When HgTe (No. 216) (under uniaxial strain of -1% in the [111] direction) is calculated with Stillinger-Weber (force field), the volume is 34 A^3/atom. In experiments on unstrained HgTe (F-43m), the volume is 33.85 Å³/atom (diffraction). We ran HSE on AuSb2 (No. 58) and found that its ΔHf is 0.0 eV/atom. In the lab, AuSb2 (Pa-3) shows a formation enthalpy of -16.2 kJ/mol (298 K, solution calorimetry in liquid Sb). When Ta3NbPt (No. 8) is calculated with DFT-LDA (remark: doubtful: it includes the strain energy of another functional's geometry), the excess enthalpy over a mechanical mixture of I4/m Ta4Pt and I4/m Nb4Pt is -1.771 meV atom⁻¹. We ran GGA-PBEsol on BaRuIrAs2 (No. 119) and found that its volume is 21 A^3/atom. When LiFeSn2O6 (No. 146) is calculated with rigid-ion Morse (force field) (remark: not the ground state), the lowest zone-centre optic mode frequency (negative when imaginary) is 167.8 cm⁻¹. When SnGe (Pmm2) is calculated with DFT-LDA, the density of states within about 0.2 eV of the Fermi energy is 0.106 states/eV per atom. We ran r²SCAN on In2GaTe2Se (P-3m1) (+3% biaxial strain in the (11-20) plane) and found that its out-of-plane strain ε⊥ for the (11-20) orientation is -2.434 %. When VS (No. 187) is calculated with PBEsol+DMFT, the maximum long-time d-shell magnetic moment in the paramagnetic phase is 0.303 μB, the largest unscreened (instantaneous) d-shell local moment is 1.904 μB and the quasi-particle mass in units of the bare band mass is 1.344. We ran DFT-LDA on SrMg (No. 221) and found that its density of states within about 0.2 eV of the Fermi energy is 0.819 states/eV per atom, its average Fermi velocity is 4.640 10⁵ m/s, its unscreened plasma energy averaged over polarisation directions is 4.249 eV and its (ρλ)_avg over directions is 17.14 10⁻¹⁶ Ω m². When YScAg4 (No. 65) is calculated with SCAN, the volume is 20 A^3/atom. We ran BLYP on TiIrCdAl (No. 216) and found that its ΔHf is -0.4 eV/atom. When Sc2Zr2Au (No. 139) is calculated with r²SCAN, the ρ is 7.121 g/cm³, the nearest-neighbor distance averaged over all atoms is 3.040 Å, the a is 3.234 Å, the cell length c is 20.93 Å and the average nearest-neighbor distance at the 12-coordinate Au site is 3.031 Å.